Calculated properties

| formula | symmetry | experiment | theory | average volume per atom [Å^3/atom] |
|---|---|---|---|---|
| Nb8YGd7O32 | C2 | - | r²SCAN | 12.7 |
| InBi3S6 | R3m | - | r²SCAN | 26.3 |
| HfCa6O8 | Fm-3m | - | r²SCAN | 14.4 |
| GaScO3 | C2/m | - | HSE06 | 11.8 |
| β-SrBr2 | Fm-3m | SrBr2 (P4/n): volume 32.08 Å³/atom (diffraction) | r²SCAN | 33.8 |
| Hg2SiO4 | Pnma | - | r²SCAN | 16.1 |
| Hf4N3 | R3m | - | PBEsol | 13.0 |
| IrMn3Sc2 | C2/m | - | r²SCAN | 16.3 |